DFT results

SrO2 (space group Immm) by r2SCAN -> cell volume per atom 15.2 Å³ per atom; vs experiment: SrO2 (I4/mmm): volume = 13.76 Å³/atom (diffraction)
EuZnAsF (space group P4/nmm) by r2SCAN -> EFG Vzz (F) 0.60 ×10²¹ V/m², EFG asymmetry parameter η at the F site 0.03
La2AmO5 (space group C2/c) by r2SCAN -> magnitude of the Am spin magnetic moment with spin-orbit coupling 4.33 Bohr magnetons, spin contribution to the total magnetic moment with SOC 4.84 μB per formula unit
NiPdAs (space group P-62m) by r2SCAN -> nickel 3d density of states at the Fermi energy per eV per nickel atom 0.77, palladium 4d density of states at the Fermi energy per eV per palladium atom 0.40, arsenic 4s density of states at the Fermi energy per eV per arsenic atom 0.11, arsenic 4p density of states at the Fermi energy per eV per arsenic atom 0.47